Formula	Symmetry	Case	Functional	Remark	Result	measured
RaMgPH	P3m1, trigonal	-	r²SCAN+SOC	-	directionally averaged hole effective mass (harmonic mean) 0.816 m0	-
Sr6AsN	C2/m	-2% uniaxial strain along [100]	r²SCAN+D3(BJ)-ATM	-	near-Fermi-level density of states (DOS, window half-width ≈ 0.2 eV) 0.765 states/eV per atom; strain energy 1.762 meV atom⁻¹; uniaxial stress (+ tensile, − compressive) -0.646 GPa	-
BaSrZnO2Br2	Cm, monoclinic	-	MS-PBEl	-	atomic volume 25 Å³ per atom	-
Li5AgH4At2	C222, orthorhombic	-	PET-MAD-S 1.6 (machine-learned potential)	-	atomic volume 16 Å³ per atom	-
AlB3P2As2	P3m1	-1% biaxial strain in the (0001) plane	DFT-r2SCAN	-	out-of-plane strain ε⊥ for the (0001) orientation 0.291 %	-
MgGaAlSeS2Te	P1, triclinic	-	r²SCAN+SOC	-	formation energy per atom -1.0 eV per atom	-
TaNi2In	Fm-3m	-	r²SCAN+rVV10	-	near-Fermi-level density of states (DOS, window half-width ≈ 0.2 eV) 0.541 states/eV per atom; mean carrier speed at the Fermi energy 4.000 10⁵ m/s	-
TiZrMo2Si2	I4mm, tetragonal	-	MACE-MPA-0 (machine-learned potential)	-	Hill shear modulus 59.16 GPa; polycrystalline Young's modulus (Hill) 161.9 GPa; elastic stiffness coefficient c11 249.9 GPa; elastic stiffness coefficient c12 232.1 GPa; elastic stiffness coefficient c13 133.9 GPa; elastic stiffness coefficient c33 338.9 GPa	-
La4AsPCl4	C2/m, monoclinic	-	rVV10	-	formation energy per atom -2.1 eV per atom	-
RhPtCu4	P4/mmm, tetragonal	-	BEEF-vdW	-	atomic volume 13 Å³ per atom	-
YGaF6	Fm-3m, cubic	-	DFT-r2SCAN	doubtful	directionally averaged hole effective mass (harmonic mean) 3.837 m0	-
Pd5Ni	P4/mmm, tetragonal	-	DFT-PBEsol	-	elastic stiffness coefficient c13 180.7 GPa; elastic stiffness coefficient c33 245.4 GPa; elastic stiffness coefficient c44 100.8 GPa; max. atomic spin moment ms 0.915 μB; Poisson's ratio (Voigt–Reuss–Hill average) 0.352; longitudinal acoustic velocity (polycrystalline average) 4.998 km/s	-
YSeF	P-6m2	-	DFT-r2SCAN	-	me* 0.33 m0	-
RbPbSbCl6	P312, trigonal	at a pressure of 0.5 GPa	BLYP	-	mean high-frequency relative permittivity 3.296; orientationally averaged refractive index in the long-wavelength limit 1.815; signed birefringence (nε − nω) -0.180	-
Be5Ti	P6/mmm	-	MS2	-	formation energy per atom -0.2 eV per atom	-
KMgCuS2	P2/c, monoclinic	shear strain of +3% between the [001] and [010] directions	HSE06+BSE	-	binding energy of the first direct exciton 0.577 eV; BSE refractive index at 589 nm 2.267	-
CaSn2As	P4/mmm, tetragonal	with the lattice vectors of CaSn2Sb	SOGGA	-	lowest zone-centre optic mode frequency (negative when imaginary) 31.59 1/cm	-
Pb3ZnSe4	P4/mmm, tetragonal	-	PET-OMat-S (machine-learned potential)	-	atomic volume 28 Å³ per atom	-
ordered Cs0.25Li0.75Br	Pm-3m, cubic	-	AM05	-	calculated band-gap energy 3.3 eV	-
strontium carbonate	R3m, rhombohedral	+1% [1-100] uniaxial strain	DFT-HSE06	without LO-TO splitting	highest Γ-point phonon frequency 1484 1/cm	unstrained SrCO3 (Pnma): highest zone-centre phonon = 1546 cm⁻¹ (298 K, Raman spectroscopy)
Ti3Se	Cmcm, orthorhombic	-	PBEsol+DMFT	-	largest long-lived d-shell local moment in the paramagnetic state 0.153 μB; maximum equal-time d-shell moment 1.664 μB; ratio of the quasiparticle effective mass to the band mass 1.221	-
Zn3CdBi2P2N8	P1, triclinic	-	DFT-PBEsol	-	calculated minimum vertical band gap 1.583 eV	-
Tl2AlH5	P4/mmm, tetragonal	-	HSE12	-	calculated band-gap energy 1.7 eV	-
MgZr3C	Pm-3m, cubic	-	DFT-HSE06	-	atomic volume 19 Å³ per atom	-
TaPt3	Fmmm, orthorhombic	-	DFT-PBEsol	-	near-Fermi-level density of states (DOS, window half-width ≈ 0.4 eV) 0.441 states/eV per atom	-
GaAt3	C2/m	-	DFT (LDA)	-	atomic volume 37 Å³ per atom	-
Pt3Rh	P-6m2, hexagonal	with the lattice vectors of Pt3Au	DFT-r2SCAN	-	mean nearest-neighbour (NN) spacing 2.775 Å; Rh-site bond length averaged over the 12 nearest neighbours 2.788 Å	-
Sn2ZrSe5Te	Cm	-	r²SCAN+rVV10	-	near-Fermi-level density of states (DOS, window half-width ≈ 0.4 eV) 0.179 states/eV per atom	-
dibarium germanate	I4/mmm, tetragonal	ε = +2% along [001], all other strain components zero	MACE-MPA-0 (machine-learned potential)	-	strain energy 2.816 meV atom⁻¹; uniaxial stress (+ tensile, − compressive) 2.723 GPa	-
In3Al3P2Sb4	P3m1	on the lattice of Ga3Al3P2Sb4	DFT-r2SCAN	-	mean nearest-neighbour (NN) spacing 2.507 Å; In-site bond length averaged over the 4 nearest neighbours 2.597 Å	-
Cs2TiTeO6	Fm-3m, cubic	-	DFT-r2SCAN	-	me* 0.44 m0	-
La4Ga2O	I4/mmm, tetragonal	-	DFT (LDA)	doubtful: it includes the strain energy of another functional's geometry	formation energy per atom -1.1 eV per atom	-